First-principles data

PBEsol predicts that fluorite-type cobalt disilicide in Fm-3m (pressure: 5 GPa) has a lattice constant a of 5.269 Å, a density of 5.226 g/cm³, a mean distance to the nearest neighbour of 2.282 Å, a shortest distance from Si to its first shell of neighbours of 2.282 Å, a longest distance from Si to its first shell of neighbours of 2.282 Å and a change in volume of -2.405 %. Experimentally, CoSi2 (cubic, Fm-3m) at ambient pressure has a = 5.365 Å and a density of 4.95 g/cm³. PBEsol predicts that Al in Fm-3m has a lattice constant a of 4.014 Å, a density of 2.770 g/cm³ and a mean distance to the nearest neighbour of 2.839 Å. Measurements on it find a = 4.05 Å (fcc, 298 K, X-ray diffraction) and a density of 2.7 g/cm³ (fcc). r2SCAN gives TiP-type zirconium monoarsenide (pressure: 16 GPa) a lattice constant a of 3.683 Å, a lattice constant c of 12.58 Å, a density of 7.467 g/cm³, a mean distance to the nearest neighbour of 2.616 Å, a shortest distance from As to its first shell of neighbours of 2.586 Å and a longest distance from As to its first shell of neighbours of 2.706 Å. When ZrAs (P63/mmc) at ambient pressure is measured, a = 3.805 Å (powder X-ray diffraction). r2SCAN gives fluorite-type mercuric fluoride (under uniaxial strain of -1.6% in the [111] direction) a lattice constant a of 5.560 Å, a density of 9.222 g/cm³, a mean distance to the nearest neighbour of 2.375 Å, a shortest distance from F to its first shell of neighbours of 2.375 Å, a longest distance from F to its first shell of neighbours of 2.418 Å and a mean transverse strain of 0.764 %. Experiment gives unstrained HgF2 (fluorite type, Fm-3m) a = 5.54 Å. r2SCAN predicts that RbO3Br in R3m has a lattice constant a of 6.198 Å, a lattice constant c of 8.062 Å, a density of 3.963 g/cm³ and a mean distance to the nearest neighbour of 1.950 Å. As measured, it has a = 6.218, c = 8.099 Å (298 K, X-ray powder diffraction). PBEsol predicts that TiSi2C3 in P3m1 (biaxially strained by +0.75% in the (0001) plane) has a lattice constant a of 3.167 Å, a lattice constant c of 7.836 Å, a density of 3.417 g/cm³, a mean distance to the nearest neighbour of 1.918 Å, a shortest distance from Ti to its first shell of neighbours of 1.989 Å and a longest distance from Ti to its first shell of neighbours of 2.068 Å. PBEsol gives Pt in Fm-3m (at 1.5 GPa) a lattice constant a of 3.912 Å, a density of 21.65 g/cm³, a mean distance to the nearest neighbour of 2.766 Å, a shortest distance from Pt to its first shell of neighbours of 2.766 Å, a longest distance from Pt to its first shell of neighbours of 2.766 Å and a change in volume of -0.513 %. Measurements on Pt (Fm-3m) at ambient pressure find a density of 21.4 g/cm³ (at STP). Measurements on Pt (fcc, Fm-3m) at ambient pressure find a = 3.931 Å (298 K). PBEsol predicts that ScMg in R-3m has a lattice constant a of 5.035 Å, a lattice constant c of 6.180 Å, a density of 2.542 g/cm³, a mean distance to the nearest neighbour of 3.084 Å and a mean distance from Sc to its 8 nearest neighbours of 3.086 Å. PBEsol gives cristobalite-type boron phosphate in I-4 a lattice constant a of 4.377 Å, a lattice constant c of 6.674 Å, a density of 2.748 g/cm³, a mean distance to the nearest neighbour of 1.479 Å, a shortest distance from O to its first shell of neighbours of 1.467 Å and a longest distance from O to its first shell of neighbours of 1.541 Å. As measured, BPO4 (I-4) has a = 4.341, c = 6.653 Å (H0_7) and a density of 2.76 g/cm³ (high-cristobalite type, flotation). PBEsol predicts that AuIn2 in Fm-3m has a lattice constant a of 6.544 Å, a density of 10.11 g/cm³ and a mean distance to the nearest neighbour of 2.834 Å. In experiments on it, a = 6.51 Å (CaF2 type) and the density is 10.3 g/cm³. r2SCAN gives HfSiC2 in P-4m2 (biaxially strained by -2% in the (001) plane) a lattice constant a of 3.234 Å, a lattice constant c of 4.874 Å, a density of 7.511 g/cm³, a mean distance to the nearest neighbour of 1.979 Å, a shortest distance from Si to its first shell of neighbours of 1.928 Å and a longest distance from Si to its first shell of neighbours of 1.928 Å. PBEsol gives AlInO3 in R3m (biaxially strained by +2.4% in the (0001) plane) a lattice constant a of 3.320 Å, a lattice constant c of 17.57 Å, a density of 5.636 g/cm³, a mean distance to the nearest neighbour of 1.941 Å, a shortest distance from In to its first shell of neighbours of 2.173 Å and a longest distance from In to its first shell of neighbours of 2.203 Å. PBEsol predicts that gold (Au) has a lattice constant a of 4.082 Å, a density of 19.24 g/cm³, a mean distance to the nearest neighbour of 2.886 Å, a shortest distance from Au to its first shell of neighbours of 2.886 Å and a longest distance from Au to its first shell of neighbours of 2.886 Å. When it is measured, a = 4.06 Å (fcc, X-ray diffraction) and the density is 19.3 g/cm³ (fc cubic, 293 K). r2SCAN gives ZnLa in R-3m a lattice constant a of 5.306 Å, a lattice constant c of 6.492 Å, a density of 6.429 g/cm³, a mean distance to the nearest neighbour of 3.246 Å and a mean distance from Zn to its 8 nearest neighbours of 3.248 Å. PBEsol gives SiGe in Imm2 a lattice constant a of 3.917 Å, a lattice constant b of 6.775 Å, a lattice constant c of 6.781 Å, a density of 3.717 g/cm³ and a mean distance to the nearest neighbour of 2.378 Å. PBEsol gives SnGeSi4 in I-4m2 (biaxially strained by +3% in the (001) plane) a lattice constant a of 4.109 Å, a lattice constant c of 16.58 Å, a density of 3.603 g/cm³, a mean distance to the nearest neighbour of 2.445 Å, a shortest distance from Sn to its first shell of neighbours of 2.572 Å and a longest distance from Sn to its first shell of neighbours of 2.572 Å.